| Formula | Space group | Case | Theory | Remark | Result | experiment |
|---|---|---|---|---|---|---|
| Ni₄La₂P₃ | I4̄m2, no. 119 | - | MACE-MPA-0 (machine-learned potential) | without LO-TO splitting | highest-frequency Γ mode without LO–TO splitting 348 cm-1 | - |
| In₃Ir(110) surface | Pnma, no. 62 | 13.9 Å thick | vdW-DF-C09 | - | mean density of states in a window of roughly ±0.2 eV centred on EF 0.410 states/eV per atom | - |
| Pd₄Pt₄Fe(110) surface | I4/mmm, no. 139 | 5.8 Å thick | DFT-r2SCAN | - | net magnetic moment μ 0.61 Bohr magnetons per atom | - |
| Fe₃RuTa₂(101̄0) surface | P6₃/mmc, no. 194 | 4.1 Å thick | DFT-HSE06 | - | mean density of states in a window of roughly ±0.2 eV centred on EF 0.478 states/eV per atom; electron spin polarization in an energy window around EF 14.67 %; maximum local spin moment 3.337 μ_B | - |
| wurtzite BP | P6₃mc, no. 186 | Cl at the P position (Cl(P)), 1/36 substitution | DFT-r2SCAN | - | calculated largest eigenvalue gap in the neighborhood of the Fermi level 0.463 eV; calculated gap between the highest occupied and lowest unoccupied levels 0.000 eV | undoped BP (F-43m): band gap 2.0 eV (300 K) |
| Pt₂BaAs | Fddd, no. 70 | - | DFT-r2SCAN | - | mean atomic volume 27.7 Å3/atom | - |
| Y₂Sb(101) surface | P4/nmm, no. 129 | 11.7 Å thick | DFT-HSE06 | doubtful: it includes the strain energy of another functional's geometry | γ_surf 1.31 J m⁻² | - |
| Fe2Ir3 | R-3m | (0001) surface, 10.6 Å film | SevenNet-l3i5 (machine-learned potential) | - | γ_surf 2.17 J m⁻² | - |
| Ti4IrAu | P4/mmm | - | PET-OMAD-S (machine-learned potential) | doubtful: it relaxed to a cell whose proportions differ from the given one's by over 8% | mean atomic volume 15.7 Å3/atom | - |
| Al₃Ti₂Hf₂ | Cmmm, no. 65 | Na at the Hf position (Na(Hf)), 1/8 substitution | MACE-MPA-0 (machine-learned potential) | - | energy of substitution 2.02 eV | - |
| MnSb₂(001) surface | Pa3̄, no. 205 | 12.9 Å thick | BEEF-vdW | doubtful: it includes the strain energy of another functional's geometry | γ_surf 0.52 J m⁻² | - |
| Ga₇Ag₂Sr₃ | C2/m, no. 12 | neutral Ga vacancy (V(Ga)) (7-fold site), 36 atoms per supercell | DFT-HSE06 | - | mean density of states in a window of roughly ±0.4 eV centred on EF 0.340 states/eV per atom | - |